Calculated properties

With r2SCAN+U+rVV10, we obtain for V2AgO6 in No. 2 a cell volume per atom of 14.6 Å3/atom.
Calculations on YTbSb2 in No. 166 with r2SCAN+rVV10 yield a cell volume per atom of 29.6 Å3/atom.
Calculations on Ga5AgSe8 in No. 1 with r2SCAN+rVV10 yield a cell volume per atom of 24.4 Å3/atom.
With r²SCAN, we obtain for BiPbPt24Ni6 in No. 123 a cell volume per atom of 15.2 Å3/atom.
Calculations on Ir12Ta3Ge2 in No. 21 with GGA-PBEsol yield a cell volume per atom of 15.0 Å3/atom.
Calculations on Y5Ge3 in No. 193 with r2SCAN+rVV10 yield a cell volume per atom of 24.9 Å3/atom.
With r²SCAN, we obtain for UGdLaO6 in No. 11 a cell volume per atom of 13.8 Å3/atom.
In experiments on Pt2Ta (Cmcm), the volume is 15.90 Å³/atom (diffraction). Calculations on Pt2Ta in No. 63 with r²SCAN yield a cell volume per atom of 15.8 Å3/atom.